Computed values

crystal  symmetry  case  method  remark  result  experimental value
FeNi2Ag  R-3m  -  PET-OMat-S (machine-learned potential)  -  average volume per atom 12.9 Å3/atom  -
Zr2AgCu  P4/mmm  -  SOGGA  -  Debye characteristic temperature from elastic data 298.2 K  -
Ti3MoAl2  P-3m1  -  HSE06  -  arithmetic mean of the Voigt and Reuss shear moduli 83.82 GPa; VRH-averaged elastic modulus E 212.6 GPa; stiffness matrix element C11 285.3 GPa; stiffness matrix element C12 109.3 GPa; stiffness matrix element C13 71.59 GPa; stiffness matrix element C33 300.4 GPa  -
InGa3AlSb5  R3m  -  GAM  -  E_f -0.03 eV atom⁻¹  -
NaCl-type CaSe  -  +0.5% uniaxial strain along [111]  optB88-vdW  -  E(ε) − E(0) 0.156 meV atom⁻¹; stress along the uniaxial loading direction (positive for tension) 0.376 GPa  -
CsSr2SbO  P4/mmm  -  LDA  -  calculated E_g 0.00 eV  -
Ru4As6BiP  Cm  -  LDA  doubtful: it includes the strain energy of another functional's geometry  E_f -0.28 eV atom⁻¹  -
Ba3Hf2O7  I4/mmm  -0.75% biaxial strain in the (100) plane  B3PW91  -  calculated E_g 5.43 eV  -
RbLiTiF6  P312  -  HSE06  -  average volume per atom 16.2 Å3/atom  -
HfNbV2C4  P2/m  -  v2-sregTM  -  calculated E_g 0.00 eV  -
Ga2STe2  Imm2  at 6 GPa  PBEsol  without LO-TO splitting  top zone-centre optical mode 382 cm-1  -
RbLiZnF6  P312  -0.75% uniaxial strain along [0001]  r2SCAN  -  cell length a 5.139 Å; unit-cell edge length c 6.048 Å; density 3.263 g/cc; mean nearest-neighbor separation 1.994 Å; shortest bond length from Zn to its first coordination sphere 1.885 Å; longest Zn–neighbour distance in the first coordination sphere 1.885 Å  -
half-Heusler TaIrGe  -  -  evGW0@r2SCAN  -  calculated E_g 1.31 eV  band gap = 1.64 eV (cubic half-Heusler (LiAlSi-type), ceramic, 300 K, UV-vis diffuse reflectance)
TiAs2O6Cl2  P-3  -  HSE06+D3(BJ)  -  E_f -1.63 eV atom⁻¹  -
scheelite-type YVO4  I41/a  -  HSE06+BSE  -  binding energy E_b of the lowest-energy direct exciton 0.966 eV; lowest bright exciton energy 3.725 eV; index of refraction n at a wavelength of 589 nm accounting for electron-hole attraction 2.302  YVO4 (I41/amd): refractive index = 1.97 (at 800 nm)
Te  P3121  +1% uniaxial strain along [0001]  PBEsol+D3  doubtful: it relaxed to a cell whose proportions differ from the given one's by over 8%  E(ε) − E(0) 0.630 meV atom⁻¹; stress along the uniaxial loading direction (positive for tension) 0.630 GPa  -
NbRuNiAl  I-4m2  at 2 GPa  PBEsol  -  density of electronic states g(E) within roughly 0.2 eV on either side of the Fermi level 0.659 states/eV per atom; average Fermi velocity 2.337 10⁵ m/s  -
K2CsOBr  P4/mmm  -  MACE-MPA-0 (machine-learned potential)  -  arithmetic mean of the Voigt and Reuss shear moduli 11.47 GPa; VRH-averaged elastic modulus E 28.89 GPa; stiffness matrix element C11 38.56 GPa; stiffness matrix element C12 13.11 GPa; stiffness matrix element C13 9.72 GPa; stiffness matrix element C33 37.89 GPa  -
alpha-cristobalite SiO2  P41212  -1% biaxial strain in the (110) plane  r2SCAN  -  E(ε) − E(0) 0.397 meV atom⁻¹; average in-plane stress (tensile positive) -0.452 GPa  -
Ag3PS4  Pmn21  +1.5% biaxial strain in the (001) plane  HSE06  without LO-TO splitting  top zone-centre optical mode 543 cm-1  -
NaKSe  R-3m  -  r2SCAN  -  average volume per atom 34.5 Å3/atom  NaKSe (Pnma): volume = 28.00 Å³/atom (diffraction)
TaNi2Si2  I4/mmm  -  PBEsol  -  stiffness matrix element C33 335.7 GPa; stiffness matrix element C44 91.11 GPa; Hill-averaged Poisson ratio 0.331; v_L (polycrystal) 5.930 km s⁻¹; v_t (polycrystal) 2.983 km s⁻¹; Debye characteristic temperature from elastic data 428.1 K  -
θ-Al2Cu  I4/mcm  -  r2SCAN  -  lowest Γ-point phonon frequency excluding acoustic modes (imaginary reported as negative) 148.1 cm-1  -
Pt2CuAl  Pmmm  -  SCAN  -  E_f -0.86 eV atom⁻¹  -